Simulation summary

crystal; symmetry; case; theory; remark; volume [Å³/atom]; observed
Cl; Cmce; -; r2SCAN+D3(BJ); -; 26.0; volume 28.86 Å³/atom (113 K, diffraction)
Fe₂Pt₃Mn₂ intermetallic; C2/m; -; r2SCAN; not the ground state; 14.4; -
Eu₂Zn₇Al intermetallic; P-4m2; ε_[110] = -1%, uniaxial; r2SCAN; -; 19.1; -
Au₂HfSSe₂; C2/m; -; OFR2; -; 22.5; -